We ran DFT (PBEsol) on Zr$_2$NbCN$_2$ [I4mm] and found that its atomic volume is 11.6 A^3/atom.
When ordered Mg$_{0.5}$Zn$_{0.5}$O [P$\bar{4}$m2] (biaxially strained by +1.6% in the (100) plane) is calculated with PET-OMat-S+D3(BJ) (machine-learned potential), the atomic volume is 12.2 A^3/atom.
When rock-salt CsH [Fm-3m] is calculated with DFT (PBEsol), the atomic volume is 30.7 A^3/atom. Measurements on CsH (Fm-3m) find a volume of 32.40 Å³/atom (diffraction).
When NbAs (niobium arsenide) [I4$_1$md] is calculated with DFT (PBEsol), the atomic volume is 17.1 A^3/atom. In experiments on it, the volume is 17.39 Å³/atom (diffraction).